DFT results

GGA-PBEsol run on ZnV2O6 (Amm2) (remark: without LO-TO splitting) finished: highest optical phonon frequency at Γ = 1063 1/cm; vs experimental value: ZnV2O6 (C2/m): highest zone-centre phonon = 914 cm⁻¹ (powder, Raman)
r²SCAN run on V2NbFe (P4/mmm) (remark: doubtful) finished: atomic volume = 14.3 A^3/atom
PBE0 run on Li2BaCaP2 (P-3m1) finished: calculated energy gap = 2.04 eV
r²SCAN run on MgZnO2 (P4/mmm), at 5 GPa finished: volume change = -2.613 %
r²SCAN run on NaBaAgPbSe4 (I-4) finished: enthalpy of formation = -0.99 eV/atom
HISS+SOC run on CaB2TiO6 (R-3c) (remark: without LO-TO splitting) finished: highest optical phonon frequency at Γ = 1285 1/cm
HSE run on KTlI2 (R3m) finished: calculated energy gap = 3.61 eV
GGA-PBEsol run on Ta2NbAsB2 (Amm2) (remark: without LO-TO splitting) finished: highest optical phonon frequency at Γ = 539 1/cm